Computed values

compound	space group	experiment	method	E_form [eV/atom]
orthorhombic tridymite (silicon dioxide)	#20	SiO2 (P3121): formation enthalpy = -910.9 kJ/mol (298 K, Kubaschewski thermochemical tables)	MACE-MPA-0+D3(BJ) (machine-learned potential)	-2.99